Simulation summary

With r2SCAN meta-GGA, we obtain for the (001) surface of PdSe2 [Pa-3] (15.8 Å film) a work function φ of 5.03 eV. Measurements on PdSe2 (puckered pentagonal layered, Pbca) find a work function of 4.88 eV (film, 20 layers, Kelvin probe force microscopy).
With r2SCAN+SOC, we obtain for a (10-10) thin film of NbN (niobium nitride) (around 8 angstroms thick, outermost niobium swapped out for hafnium) a work function φ of 4.03 eV.
With GGA-PBE, we obtain for the (0001) facet of hexagonal tantalum disilicide (8.8 Å thick film) a work function φ of 4.22 eV. In the lab, TaSi2 (P6222) shows a work function of 4.71 eV (298 K).
With r2SCAN meta-GGA, we obtain for the (110) facet of tetragonal Y₂PtZn [P4/mmm] (12.6 Å thick film) a work function φ of 3.44 eV.
Calculations on the (001) facet of orthorhombic TaW₂ [Fmmm] (20.3 Å thick film) with GGA-PBE yield a work function φ of 4.49 eV.
With HSE06 hybrid DFT, we obtain for a (110) thin film of AlSb (aluminum antimonide) (around 8 angstroms thick, outermost antimony swapped out for arsenic) (remark: doubtful: this k-mesh is coarse for a metal) a work function φ of 5.17 eV.
Calculations on the (010) surface of VNbS4 [Cmmm] (12.4 Å film) with GGA-PBEsol yield a work function φ of 5.36 eV.
Calculations on the (101) facet of tetragonal Zr₂Fe [I4/mcm] (10.4 Å thick film) with DFT-LDA yield a work function φ of 3.97 eV.
With GGA-PBEsol, we obtain for the (110) surface of TiMoN [I41md] (5.9 Å film) a work function φ of 3.59 eV.
With GGA-PBE, we obtain for the (100) facet of tetragonal PdAuCu₂Sn₂ [I4mm] (8.0 Å thick film) a work function φ of 4.51 eV.
With r2SCAN meta-GGA, we obtain for the (001) facet of B1 aluminum arsenide (10.5 Å thick film) a work function φ of 4.96 eV.
Calculations on the (100) facet of tetragonal NaGa₄ [I4/mmm] (4.2 Å thick film) with r2SCAN meta-GGA yield a work function φ of 3.67 eV.
With RPBE, we obtain for the (11-20) surface of YTaC2 [R-3m] (9.7 Å film) a work function φ of 3.01 eV.
With r2SCAN meta-GGA, we obtain for the (100) facet of monoclinic ordered Sc₀.₈Al₀.₂N [C2/m] (4.5 Å thick film) a work function φ of 3.52 eV.
Calculations on a sheet of VS2 [P63/mmc] (2 layers) with DFT-LDA (remark: doubtful) yield a work function φ of 6.32 eV.
Calculations on the (001) facet of tetragonal ordered Hf₀.₅Zr₀.₅N [I4₁/amd] (6.8 Å thick film) with r2SCAN meta-GGA yield a work function φ of 2.12 eV.
With GGA-PBE, we obtain for the (11-20) facet of WC-type molybdenum phosphide (8.0 Å thick film) a work function φ of 4.67 eV.
Calculations on a two-dimensional structure of 1T-titanium diselenide (4-layer) with PBE+D2 yield a work function φ of 5.37 eV.
With GGA-PBEsol, we obtain for the (0001) facet of CrSi2-type tantalum digermanide (6.7 Å thick film) a work function φ of 4.38 eV.
Calculations on the (010) facet of monoclinic TaAsP [C2/m] (5.0 Å thick film) with GGA-PBEsol yield a work function φ of 4.59 eV.
With GGA-PBEsol, we obtain for the (001) facet of tetragonal Zr₂TaC₂N [I4/mmm] (6.8 Å thick film) a work function φ of 3.14 eV.
With r2SCAN meta-GGA, we obtain for a (110) thin film of BaMg₂N₂ (slab thickness of about 11 Å, indexed in the ordered cell, Ba atoms nearest the surface replaced with Sr) (remark: doubtful) a work function φ of 2.98 eV.
With DFT-LDA, we obtain for the (010) facet of monoclinic ZrTaN₂ [C2/m] (7.6 Å thick film) a work function φ of 3.61 eV.
Calculations on a neutral Te-on-Ga antisite (next to 1 Ga and 3 Te) in a sheet of ordered GaTe₀.₅Se₀.₅ (36 atoms per supercell) with GGA-PBE (remark: doubtful) yield a work function φ of 4.59 eV.